Computed values

Compound  Space group  Method  Result  measured
Y<sub>2</sub>MoO<sub>6</sub>  P2<sub>1</sub>  the learned potential PET-MAD, at its own relaxed structure and not DFT's  equilibrium volume predicted by a machine-learned interatomic potential 13.24 Å³/atom; formation energy ΔE<sub>f</sub> with structures relaxed and evaluated by a machine-learned interatomic potential -3.177 eV/atom; MLIP energy above competing phases (MLIP-relaxed structures) 44 meV atom⁻¹  Y2MoO6 (C2/c): volume 12.70 Å³/atom (diffraction)
Co<sub>2</sub>Zr<sub>2</sub>TaN<sub>5</sub>  P2<sub>1</sub>/m  r²SCAN  largest site-resolved magnetic moment 1.89 μB; magnetic polarization J 0.00 T; abs(P(E<sub>F</sub>)) 0.00 %  -
Sc<sub>2</sub>VFe<sub>3</sub>(10-11)  P6<sub>3</sub>/mmc  r²SCAN  work function 3.19 eV  -
Mn<sub>6</sub>CrO<sub>7</sub>  P-4m2  r2SCAN+U  compression modulus 121 GPa  -